Calculated properties

Cs2ThCl6 (space group P-3m1) / DFT (PBE) / volume per atom 37 Å3/atom [measured: volume 33.68 Å³/atom (diffraction)]
F3MgNa (space group No. 62) / the RPA on the volume (on PBEsol's orbitals) / RPA atomic volume 11.24 Å3/atom [measured: volume 11.28 Å³/atom (diffraction)]
S3Ti (space group No. 11), species: BaCu2S2 KCuS, start: crystal / r2SCAN+rVV10 / energy given off on taking up solid BaCu2S2 0.7 eV per formula unit of BaCu₂S₂ / BaCu2S2 uptake by weight in the first reaction step 228.1 %
Li3MgZn4 (space group I-42d) / r2SCAN meta-GGA / volume per atom 15 Å3/atom